Task: estimate the r2SCAN result for tetragonal Fe2NiIr [P4/mmm].
Answer: formation energy -0.10 eV/atom

Task: estimate the r2SCAN result for monoclinic CuHAsO4 [Pc].
Answer: volume per atom 11.7 Å³/atom

Task: estimate the r²SCAN+U+rVV10 result for orthorhombic Tl8Co3Cl14 [Ima2].
Answer: formation energy -1.11 eV/atom

Q: What does r²SCAN+U give for orthorhombic MgVSiO4 [Cmcm]?
A: The calculated band gap Eg is 2.04 eV.

Task: estimate the r²SCAN+D4 result for trigonal ZrCl2 [P-3m1].
Answer: mass per unit volume 4.15 g/cm³ and DOS(EF) 0.329 per eV per atom

Task: estimate the PBEsol result for Hg3Ga6S11 [P1].
Answer: magnetic moment per atom 0.00 μB/atom

Q: What does PBE give for Cs3LaF6 [P21/c]?
A: The calculated minimum direct band gap is 5.98 eV.

Q: What does PBEsol against the same mixture give for rhombohedral KPbF3 [R3c] (compare: mixture)?
A: The PBEsol energy relative to the mixture of competing phases is 2 meV atom⁻¹.

Task: estimate the PBE result for monoclinic LuS2 [P21/c].
Answer: formation energy -1.61 eV/atom

Task: estimate the r2SCAN result for LiTbPd6 [Fm-3m] (remark: 4f moments left out).
Answer: magnetic moment per atom 0.00 μB/atom

Q: What does the Hubbard-I limit (on PBEsol, with multiplets scaled to measurement) give for Eu2BiO4Cl [P4mm]?
A: The CT energy (filled bands → 4f) is 3.2 eV and the lanthanide valence in the Hubbard-I approximation is 3.

Task: estimate the r2SCAN result for orthorhombic Li6MgMoO6F2 [Immm].
Answer: volume per atom 8.7 Å³/atom

Task: estimate the r2SCAN result for TiTaNi6 [P-6m2].
Answer: volume per atom 11.7 Å³/atom

Q: What does r2SCAN give for Li4PdZnGe2 [P-4m2]?
A: The shear modulus is 41 GPa and the modulus of elasticity is 102 GPa.

Task: estimate the PBE result for rhombohedral Lu2HfO4S [R-3m].
Answer: formation energy -3.19 eV/atom

Q: What does r2SCAN give for a (221)-oriented cubic YPb3 surface [Pm-3m]?
A: The work function φ is 3.71 eV.